Calculated properties

Ti3VS3Se5 in P3m1 (-1.5% uniaxial strain along [1-100]) was studied in HSE06+D3(BJ), where its largest spin moment on one atom equals 1.246 μB.
Mg2Cr2O7 in C2/m (spins up-up-down) was studied in BLYP+U, where its largest spin moment on one atom equals 1.405 μB and its energy relative to the parallel start equals 2.483 meV per Cr atom.
CeMnNiGe2 in I-4m2 was studied in DFT (r2SCAN), where its largest spin moment on one atom equals 3.684 μB.
Experimentally, NiMoO4 (C2/m) has an ordered moment of 1.62 μB (for Ni, 1.5 K, neutron powder diffraction). Within DFT (PBEsol), nickel(II) molybdate (NiMoO4) in Cmcm (90° magnetic spiral) is found to have a largest spin moment on one atom of 1.486 μB and an energy relative to the parallel start of -15.91 meV per Ni atom.
Within hybrid DFT (HSE06), Na3NiO2 in P42/mnm (FM ordering) is found to have a largest spin moment on one atom of 0.933 μB.
Within PBEsol+SOC, NaUF6 in R-3 is found to have a largest spin moment on one atom of 0.837 μB and a largest orbital moment on one atom, in size of 0.992 μB.
Within PBEsol+SOC, GdOCl in P4/nmm is found to have a largest spin moment on one atom of 6.739 μB and a largest orbital moment on one atom, in size of 0.020 μB.
Within TASK, neptunium(III) iodide (NpI3) in P63/m (remark: not the ground state) is found to have a largest spin moment on one atom of 4.079 μB.
CrSI in Pmmn was studied in LDA (VWN)+U, where its largest spin moment on one atom equals 2.962 μB.
Sr2RuFeO6 in C2/m (ε = +1% along [100], all other strain components zero) was studied in DFT (r2SCAN) (remark: doubtful: two programs disagree under PBEsol), where its largest spin moment on one atom equals 3.998 μB and its energy relative to the unstrained cell equals 1.088 meV/atom.
Experiment gives LiCrTe2 (P-3m1) an ordered moment of 3.09 μB (for Cr, 1.8 K, neutron powder diffraction). Within hybrid DFT (HSE06), LiCrTe2 in P-3m1 (120° magnetic spiral) is found to have a largest spin moment on one atom of 3.328 μB and an energy relative to the parallel start of -7.816 meV per Cr atom.
Cs2CaMn2Te4 in C2/m was studied in DFT (r2SCAN), where its largest spin moment on one atom equals 4.311 μB.
Within PBEsol+U, MoSbF6 in R-3 is found to have a largest spin moment on one atom of 2.538 μB.
Within DFT (LDA), Mn2GeBr6 in P-31c is found to have a largest spin moment on one atom of 4.260 μB.
Within GAM, K2NiPbO4 in P2/m (FM ordering) is found to have a largest spin moment on one atom of 1.503 μB.
Na2CdMnCl6 in R3 was studied in PBEsol+SOC, where its largest spin moment on one atom equals 4.398 μB and its largest orbital moment on one atom, in size equals 0.003 μB.
Within r2SCAN+rVV10, Mg2MnCl6 in C2/m (AFM, alternating (010) planes) is found to have a largest spin moment on one atom of 4.520 μB and an energy relative to the ferromagnetic start of -1.19 meV per Mn atom.
Within HSE12s, BaLaMn2S5 in P4/mmm (under biaxial strain of +1.5% in the (001) plane) is found to have a largest spin moment on one atom of 4.318 μB.
When Cu2FeSiS4 (Pmn21) is measured, the ordered moment is 2.9 μB (for Fe, 2 K, neutron powder diffraction). Cu2FeSiS4 in Pmn21 (↑↑ spin arrangement) was studied in PBEsol+U, where its largest spin moment on one atom equals 3.308 μB.
Cu2CrGeSe4 in Pmn21 was studied in hybrid DFT (HSE06), where its largest spin moment on one atom equals 3.673 μB.
Rb2LiCrI6 in P-3m1 (under biaxial strain of -0.75% in the (0001) plane) was studied in MS0, where its largest spin moment on one atom equals 3.005 μB.
Within M06-SX, LiP2VS6 in P2/c (remark: not the ground state) is found to have a largest spin moment on one atom of 1.973 μB.
Within DFT (PBEsol), BaSrLuFeO6 in F-43m is found to have a largest spin moment on one atom of 2.272 μB.
Within LDA+U, Ag2FeCuP2O8 in P-4 is found to have a largest spin moment on one atom of 3.735 μB.
Within hybrid DFT (HSE06), NaRuBiSbO6 in R3 (under biaxial strain of +1.2% in the (0001) plane) is found to have a largest spin moment on one atom of 0.853 μB.
MnIrO4 in P21 was studied in HSE06+D3(BJ) (remark: doubtful), where its largest spin moment on one atom equals 3.253 μB.
Fe2S3N in Cc was studied in HSE12s, where its largest spin moment on one atom equals 1.149 μB.
Within DFT (LDA), BaOsF6 in R-3m (at 5 GPa) is found to have a largest spin moment on one atom of 1.527 μB.
Within DFT (r2SCAN), MnAlBSnO6 in R3 is found to have a largest spin moment on one atom of 4.494 μB.
CuCoSb2O7 in C2 (external pressure of 8 GPa) was studied in hybrid DFT (HSE06), where its largest spin moment on one atom equals 2.697 μB.
Within DFT (r2SCAN), Cr2AlInSe6 in Cm (FM ordering) is found to have a largest spin moment on one atom of 3.177 μB.
Within hybrid DFT (HSE06), Rb2ReCl6 in Fm-3m (keeping the K2ReCl6 lattice) is found to have a largest spin moment on one atom of 2.610 μB.